Ba4Cu2Au (P1, No. 1) (P1 ordered phase) was studied in HSE06, where its calculated band gap equals 0.00 eV.
Within HSE12s+SOC, ZrPtAl (P-62m, No. 189) (-3% uniaxial deformation along [1-100]) is found to have a calculated band gap of 0.00 eV.
Within HSE06, PbSiCSn (Pmm2) is found to have a calculated band gap of 0.00 eV.
Within r2SCAN+rVV10, TiVSi (P4/nmm, No. 129) is found to have a calculated band gap of 0.00 eV.
Sr4TiGeO8 (Cmmm, No. 65) was studied in GGA-PBEsol, where its calculated band gap equals 3.02 eV.
MgHgS2 (P3m1, No. 156) (under 2 GPa) was studied in GGA-PBEsol, where its calculated band gap equals 0.81 eV.
scandium orthotantalate (Cmmm, No. 65) (-1% uniaxial deformation along [010]) was studied in rSCAN, where its calculated band gap equals 3.04 eV.
Within HSE06, CoSb2-type iridium dinitride is found to have a calculated band gap of 1.05 eV.
Within r2SCANh, LuBiC3N6 (R3, No. 146) ((0001) biaxial strain, ε∥ = +2%, ε⊥ = 0) is found to have a calculated band gap of 3.96 eV.
Within HSE06, SrCu4Sb4 (I4/m, No. 87) (using the SrAu4Sb4 cell parameters) is found to have a calculated band gap of 0.00 eV.
TlGaSSe (P3m1) (+2.25% uniaxial strain along [1-100]) was studied in B1WC (remark: doubtful: the step to a band edge, which was taken from another method's bands, may not hold here), where its calculated band gap equals 0.79 eV.
hexagonal lanthanum(III) oxide (P-3m1, No. 164) was studied in PBEsol+D3(BJ), where its calculated band gap equals 3.78 eV. In the lab, it shows a band gap of 5.4 eV (single crystal, optical absorption edge).
Within HSE06+D3, CH3GeNO (Pnma, No. 62) (under 6 GPa) is found to have a calculated band gap of 6.38 eV.
Mg4SiGe3P2As6 (P1) (-0.75% uniaxial strain along [001]) was studied in HSE06, where its calculated band gap equals 1.95 eV.
SrIr2Si2 (I4/mmm) (+3% uniaxial strain along [100]) was studied in WC, where its calculated band gap equals 0.00 eV.
Ge2Sn2S5Se3 (P3m1, No. 156) (under 2 GPa) was studied in HSE06+D3, where its calculated band gap equals 0.71 eV.
TiVPtS6 (Cm, No. 8) (-1% isotropic strain within the (010) plane) was studied in r2SCAN+rVV10, where its calculated band gap equals 0.00 eV.
PtPdAgGa (P4mm, No. 99) was studied in HSE06, where its calculated band gap equals 0.00 eV.
Co6BSn2 (P-62m, No. 189) was studied in vdW-DF-cx, where its calculated band gap equals 0.00 eV.
Within HSE06, LaNiAs2 (P4/nmm) (+2% biaxial strain in the (001) plane, other dimensions held) is found to have a calculated band gap of 0.00 eV.
Within r2SCANh, Mg2Hg2ZnTe5 (R3m) (R3m order with 0% unlike pairs) is found to have a calculated band gap of 1.00 eV.
C22H12S2 (P21) (+3% shear strain between [010] and [100]) was studied in rVV10 (remark: doubtful: the cells may differ in a second way, such as a distortion that only some of them made, so their differences needn't come from the stated change), where its calculated band gap equals 1.33 eV.
NbFeBC (P4/nmm, No. 129) (using the HfFeBC cell parameters) was studied in MS2, where its calculated band gap equals 0.00 eV.
LaErLi2Si2 (P-3m1, No. 164) was studied in HSE06, where its calculated band gap equals 0.00 eV.
Within HSE06+D3(BJ), VS3 (Cmcm, No. 63) (remark: not the ground state; doubtful: a missing or small moment may come from starting with too little spin, or none) is found to have a calculated band gap of 0.00 eV.
AuInSe2 (R-3m, No. 166) was studied in HSE06, where its calculated band gap equals 0.76 eV.
Within HSE06, Rb2Ag2HfO4 (C222, No. 21) is found to have a calculated band gap of 1.98 eV.
BaSrCa2Bi2O (I4mm) was studied in TASK, where its calculated band gap equals 1.71 eV.
Within HSE06, NiB4 (R-3m, No. 166) ((0001) biaxial strain, ε∥ = +1.6%, ε⊥ = 0) is found to have a calculated band gap of 0.00 eV.
Sr4Pd2Au (R-3m, No. 166) was studied in r²SCAN, where its calculated band gap equals 0.00 eV.
Sr2LuInTe4 (Imma) (C2/m order with 62% unlike pairs) was studied in HSE06, where its calculated band gap equals 0.00 eV.
Within WC, PbSnTe2 (P-1, No. 2) (C2/m ordered phase) is found to have a calculated band gap of 0.32 eV.